DFT results

Q: What does HSE give for AuGaSnSe4 [I-4]?
A: The calculated smallest direct gap is 1.365 eV and the hole mass (harmonic mean over directions) is 0.325 m_e.

Q: What does r2SCAN+D3(BJ) give for monoclinic sodium metathioantimonite (initial space group P1̄)?
A: The calculated smallest direct gap is 1.171 eV.
In the lab, NaSbS2 (alloy, Fm-3m) shows a smallest direct gap of 2.0 eV (film, optical absorption).